Simulation summary

compound & symmetry & case & lab value & theory & remark & result \\
\hline
cobalt (Co) & Fm-3m & (001) surface, d_slab = 5.2 Å & Co (fcc, Fm-3m): work function = 5 eV & revPBE & - & workfunction 4.26 eV \\
ScAlO3 & R32 & - & - & PBEsol & - & ε_s 16.1 \\
δ-gallium selenide & - & free-standing 2D crystal, 1-layer & - & PBE+D3(BJ) & - & cleaving energy 0.30 J/m² \\
Cd5S2SeTe2 & Cm & neutral tellurium vacancy defect (site 1 of 2), 30-atom supercell, elemental reference states & - & PBEsol & - & formation energy E_f 2.01 eV \\
tiemannite (mercury selenide) & - & - & volume = 27.98 Å³/atom (diffraction) & r2SCAN & - & atomic volume 29.7 Å3/atom \\
magnesium tin nitride (MgSnN2) & P3m1 & (11-20) surface, d_slab = 3.4 Å & - & PBEsol & - & average nearest-neighbor distance 1.959 angstrom; extent of the slab's atomic coordinates along the surface normal 1.834 angstrom; minimum interatomic distance 1.943 angstrom \\
Ge4Si & R-3m & phosphorus-on-silicon substitution, site fraction 1/14 & - & PBE & doubtful: it includes the strain energy of another functional's geometry & energy of substitution 0.27 eV \\
Sn4Se3S & Pm-3m & - & - & PBEsol & - & highest Γ-point phonon frequency of the simulation cell 96.19 cm⁻¹ \\